Simulation summary

β-molybdenum digermanide, -1% (001) biaxial strain by PBEsol -> calculated band gap 0.0 eV [measured: unstrained MoGe2 (phase not stated): band gap 0 eV (metallic, no gap)]
Sn2CTe6 (C222) by PBEsol+D3(BJ) -> energy of formation 0.6 eV per atom
HfPtSiP (P4/nmm) by PBEsol -> density of states within about 0.2 eV of the Fermi level 0.425 states/eV per atom
copper indium oxide (CuInO2) (P3m1, no. 156) by LDA -> density of states within about 0.2 eV of the Fermi level 0.399 states/eV per atom, mean Fermi velocity 1.968 10⁵ m/s
Na3LiBr4 (P-43m) by PW91 -> energy of formation -1.6 eV per atom
Co1 Fe1 (Cm, no. 8), uniaxially strained by +1.6% along [100] by PBEsol -> net moment 2.2 μB per atom [measured: unstrained Co1 Fe1 (Pm-3m): saturation moment per atom 2.42 μB (ordered alloy)]
C2 Ge1 O6 (C222, no. 21) by r2SCAN -> mean electron mass 0.69 electron masses
2H-gallium antimonide, pressure: 2 GPa by PBEsol (remark: doubtful: the gap is so narrow that the bands may be crossed or inverted) -> calculated band gap 0.1 eV [measured: GaSb (P63mc): band gap 0.84 eV (nanostructure, monochromated valence EELS onset)]
ScAlBN3 (P3m1) by HSE06 -> calculated band gap 3.4 eV
Ba2 Cu3 O7 Sc1 (Pmmm, no. 47) by SevenNet-0 (machine-learned potential) (remark: without LO-TO splitting) -> top optical phonon 602 cm⁻¹
Mg3 Pb5 Se2 Te6 (Cm, no. 8) by r2SCAN+rVV10 -> hole mass (harmonic mean over directions) 0.682 m_e
Pd1 S4 Se2 Ta2, freestanding sheet by PBEsol -> lattice constant a 3.268 Å, lattice constant b 18.23 Å, mean distance to the nearest neighbour 2.420 Å, height between the outermost atoms 3.811 Å
Pd3 Rb2 Te4 (Fddd, no. 70), uniaxially strained by +1% along [100] by PBE -> calculated smallest direct gap 0.658 eV
lithium iron(III) pyrophosphate (LiFeP2O7) (P21, no. 4), in the ferromagnetic phase by HSE06 -> net moment 0.5 μB per atom
ordered In0.5GaAl0.5O3 (R3, no. 146), uniaxial ε_[1-100] = -2.25%, ε_⊥ = 0 by HSE06@PBE -> calculated band gap 4.8 eV
N2 Na1 Nb1 (R-3m, no. 166), +1% (0001) biaxial strain by PBEsol -> mean electron mass 0.64 electron masses
dhcp aluminum, +2% (0001) biaxial strain by PBE -> density of states within about 0.2 eV of the Fermi level 0.430 states/eV per atom, mean Fermi velocity 12.76 10⁵ m/s, energy relative to the unstrained cell 6.568 meV/atom, mean in-plane stress, positive in tension 2.625 GPa
Co2 Fe1 Ni1 (P4mm, no. 99) by SevenNet-0 (machine-learned potential) -> bulk modulus 174 GPa
ordered Sn0.5Ge0.5Bi2S4 (C2/m, no. 12) by rVV10 -> volume 26 Å³ per atom
NaScHfTiO6 (F-43m) by MACE-MPA-0 (machine-learned potential) -> volume 12 Å³ per atom
simple cubic antimony by LDA+SOC (remark: doubtful) -> density of states within about 0.2 eV of the Fermi level 0.484 states/eV per atom
rhombohedral perovskite lanthanum gallate, uniaxial ε_[0001] = +1.5%, ε_⊥ = 0 by r2SCAN+D4 -> energy relative to the unstrained cell 2.703 meV/atom, uniaxial stress, positive in tension 4.866 GPa
Ge2 Ni2 Pt4 Si1 (Amm2, no. 38) by PBEsol -> lattice constant a 3.510 Å, lattice constant b 11.09 Å, lattice constant c 6.447 Å, density 14.17 g/cm³, mean distance to the nearest neighbour 2.400 Å, shortest distance from Si to its first shell of neighbours 2.386 Å
B2 N1 P1 (P-4m2, no. 115), ordered Pm structure with 67% unlike-atom pairs by r2SCAN (remark: doubtful: it includes the strain energy of another functional's geometry) -> energy relative to the R3m order -25.11 meV/atom
C1 Mo1 N1 Zr1 (R3m, no. 160) by PBE -> energy of formation -0.7 eV per atom
C1 N1 Nb1 V1 (P3m1, no. 156), +1.5% (11-20) biaxial strain by r2SCAN+rVV10 -> density of states within about 0.2 eV of the Fermi level 0.515 states/eV per atom, mean Fermi velocity 3.423 10⁵ m/s
Bi1 In1 Sb2 Te6 (R3m, no. 160), pressure: 2 GPa by LDA -> calculated band gap 0.0 eV
hcp cobalt (P63/mmc, no. 194) by PBEsol -> density of states within about 0.2 eV of the Fermi level 0.855 states/eV per atom, spin polarisation near the Fermi level -62.26 %, largest spin moment on one atom 1.580 μB [measured: ordered moment 1.71 μB (powder, for Co)]
Mn2 Pd1 Pt1 (Pmmm, no. 47) by PBE -> lattice constant a 2.824 Å, lattice constant b 3.680 Å, lattice constant c 5.659 Å, density 11.61 g/cm³, mean distance to the nearest neighbour 2.713 Å
ordered PtGe0.5Si0.5 (Pmn21, no. 31), pressure: 5 GPa by MACE-MPA-0 (machine-learned potential) -> volume 16 Å³ per atom
epsilon-iron by r2SCAN (remark: doubtful) -> density of states within about 0.2 eV of the Fermi level 1.200 states/eV per atom, mean Fermi velocity 3.720 10⁵ m/s
Co1 Ir1 Ni2 Si4 (Pm, no. 6), +2.4% (001) biaxial strain by GFN1-xTB (tight binding) (remark: doubtful: it relaxed to a cell whose proportions differ from the given one's by over 8%) -> volume 14 Å³ per atom